Crystal, Symmetry, System, Method, Result, expt.
HfTaNbC3, Imm2, -, PET-OMAD-S (machine-learned potential), energy of formation -0.8 eV/atom, -
Ta3W2, Fmmm, -, GGA-PBEsol, density of states within about 0.4 eV of the Fermi level 0.855 states/eV per atom, -
GeSi3, P3m1, "(11-20)-oriented surface, 3.9 Å thick hydrogen-passivated film", GGA-PBE, electron affinity 2.7 eV, -
orthorhombic mercuric oxide, -, "v_O (q = 0) center, 32-site supercell", PBE+D3(BJ), mean outward shift of the defect site's first shell of neighbours -0.266 Å; largest shift of a host atom 0.397 Å, -
ReWB, Fmmm, "(110)-oriented surface, t_film = 4.0 Å", GGA-PBE, mean distance to the nearest neighbour 2.268 Å; distance between the film's outermost nuclei 2.626 Å; shortest distance between two atoms 2.260 Å, -
hafnon (hafnium silicate), -, -, DFT-LDA, density 7.130 g/cm³; mean distance to the nearest neighbour 1.698 Å; lattice constant a 6.524 Å; lattice constant c 5.922 Å; mean distance from Hf to its 8 nearest neighbours 2.165 Å, "density 6.976 g/cm³ (hafnon, zircon type, from X-ray cell), a = 6.571, c = 5.972 Å (zircon-type tetragonal, ceramic, 300 K, X-ray diffraction)"
VSnS4, P2/m, -, HSE06 hybrid DFT, computed band gap 0.0 eV, -
TiTaSi2, -, "(100) slab, film thickness ~7 Å, plane indexed on the ordered lattice", SCAN, work function 4.1 eV, -
Hf3ZrS8, -, sheet, GGA-PBEsol, computed band gap 1.2 eV, -
molybdenum mononitride (MoN), P6_3/mmc, -, r2SCAN meta-GGA, density of states within about 0.2 eV of the Fermi level 0.358 states/eV per atom, -
FeB-type HfSi, Pnma, "(001) surface, 7.8 Å film", PW91, density of states within about 0.2 eV of the Fermi level 0.783 states/eV per atom, -
Zn2CdO3, Imm2, "(010)-oriented surface, t_film = 10.0 Å", GGA-PBEsol, electron affinity 5.4 eV, -
strontium manganite (SrMnO3), I4/mcm, -, GGA-PBE, computed widest gap near the Fermi level 0.586 eV; computed gap between filled and empty levels 0.586 eV, "SrMnO3 (4H hexagonal perovskite, P63/mmc): band gap 2.5 eV (film, UV-Vis transmission)"
BN, -, "neutral N-on-B antisite in a sheet, 32-atom cell", GGA-PBE, ionization energy 4.5 eV, -
TaBiN2S, P-6m2, "Pb_Bi center, 16.7% Pb-doped", r2SCAN meta-GGA, lattice constant a 3.598 Å; lattice constant c 13.99 Å; mean distance from the doped site to its 3 nearest neighbours 2.516 Å; change in volume per atom 0.326 %, -
InAlSc8N10, P-1, -, GGA-PBE, mean distance from Al to its 6 nearest neighbours 2.177 Å, -